Computed values

Y3Si5 on Si, La first, 1/3 Sn in plane 1, doped to 2.5 × 10²⁰ cm⁻³ | PBEsol | work of separation: 2.92 J/m² | Fermi level's depth in the slab's own bands: 0.00 eV
fcc La(111) surface [No. 225] | PBE | surface energy: 0.69 J/m2
AlGa4CoTi [No. 123] | BEEF-vdW | density: 6.28 g/cm³ | states at Fermi level: 0.45 per eV per atom
Ir2OsNi [No. 139] | r²SCAN | density: 19.75 g/cm³ | energy above competing phases: 62 meV/atom | cohesive energy: 6.71 eV/atom | states at Fermi level: 0.92 per eV per atom
C impurity in GaN | HSE06 level and multiphonon plus radiative capture, with detailed balance | DLTS peak temperature: 420 K
GaAs, doped with 10^19.3 cm⁻³ C, grown at 500 °C with anion share 0.2 and 10^−1 bar of hydrogen, annealed at 400 °C | VASP (PBEsol) | log10 of the holes per cm³: 19.29 | log10 of the compensating charge per cm³: 16.95 | supersaturation: 1.46 eV
IrThCa(111) surface [No. 216] | r2SCAN+rVV10 | surface energy: 0.88 J/m2
InSbO4 [I41md] | r²SCAN | density: 6.78 g/cm³ | energy above competing phases: 39 meV/atom | cohesive energy: 4.40 eV/atom; vs lab value: InSbO4 (monoclinic): density = 6.89 g/cm³
Ba2La4Rh11 [P-3m1] | PBE | volume: 20.9 Å³/atom
CsHS [I4/m] | r2SCAN+rVV10 | net moment: 0.00 μB/atom
La2LiCCl2(10-12) surface [No. 164] | r²SCAN | work function: 1.84 eV
V2HfScSi2(10-12) surface [No. 164] | r²SCAN | surface energy: 1.55 J/m2
Sn2RbF5 [No. 11] | r2SCAN+rVV10 | energy of formation: -2.59 eV/atom
YNa3Cl6 [No. 163] | r2SCAN+rVV10 | volume: 24.8 Å³/atom; vs lab value: YNa3Cl6 (P21/c): volume = 25.23 Å³/atom (293 K, diffraction)
RhZrGe [No. 62] | r²SCAN | net moment: 0.00 μB/atom
SiC: 4H-SiC with 2 C and 1 O added, and 1 Si removed, in charge state −1, structure c3d0d8 | r²SCAN | energy from the start: -0.46 eV